Compound; Space group; System; Theory; Remark; ω_max(Γ) [cm-1]; experiment
Ge2Sc2S2Te3; R3m, No. 160; -; r2SCAN+rVV10; without LO-TO splitting; 355; -
wurtzite SiC; -; +4.5% shear strain between [1-100] and [11-20]; GGA-PBEsol; without LO-TO splitting; 827; unstrained SiC (3-layer polytype, F-43m): highest zone-centre phonon 795 cm⁻¹ (Raman)
TiNbGe; I4/mmm, No. 139; on the lattice of TiVGe; GGA-PBEsol; without LO-TO splitting; 362; -
PbSn2Te3; P-3m1, No. 164; -; PET-OMAD-S (machine-learned potential); without LO-TO splitting; 129; -